Calculated properties

We ran GGA-PBE on beta′-CuZn and found that its cell length a is 2.964 Å. As measured, it has a = 2.95 Å (β' (β-brass), CsCl type, 298 K).
When rutile TiO2 is calculated with revPBE, Reuss's bound, as under hydrostatic pressure, the bulk modulus B0 is 188 GPa. Experiment gives it a bulk modulus of 203 GPa (rutile, isothermal, pressure derivative assumed 4, static compression).
We ran HSEsol on mcconnellite (CuCrO2) and found that its atomic volume is 10.6 Å³/atom. In the lab, CuCrO2 (R-3m) shows a volume of 10.91 Å³/atom (diffraction).
When spinel FeCr2S4 (Fd-3m) is calculated with RPBE, the spin moment of iron is 3.08 Bohr magnetons and the spin moment of chromium is 2.65 Bohr magnetons. As measured, it has an ordered moment of 4.2 μB (powder, for Fe, neutron diffraction) and an ordered moment of 2.9 μB (for Cr, 4.2 K, neutron powder diffraction).
We ran r2SCANh on Zn2MoO4(TeO3) (P2_1, No. 4) (with r2SCAN cell and atomic positions) and found that its calculated minimum direct band gap is 4.62 eV.
We ran PET-MAD, harmonic, on a structure that the potential relaxed and DFT didn't on rock-salt PbTe (Fm-3m) (remark: without LO-TO splitting) and found that its highest-frequency Γ mode without LO–TO splitting is 35 cm^-1. When PbTe (Fm-3m) is measured, the highest zone-centre phonon is 18 cm⁻¹ (rock salt, 5 K, optical spectroscopy).
We ran GGA-PBE on Na2O2 (P-62m) and found that its E_f is -1.06 eV atom⁻¹. Measurements on Na2O2 (P-62m) find a formation enthalpy of -123 kcal/mol (298 K).
We ran r2SCANh on β-HfB2O5 and found that its atomic volume is 8.4 Å³/atom.
We ran r2SCAN+D3 on cubic perovskite BaIrO3 and found that its E_f is -1.75 eV atom⁻¹.
When Ba2TbNbO6 (I4/m, No. 87) is calculated with BLYP, the E_f is -3.22 eV atom⁻¹.
We ran LAK on CsVO3 (Pbcm) and found that its E_f is -2.61 eV atom⁻¹.
When AlB2-type YSi2 is calculated with BEEF-vdW, the cell length a is 4.083 Å and the lattice parameter c is 3.951 Å. Experimentally, it has a = 3.85, c = 4.14 Å (diffraction).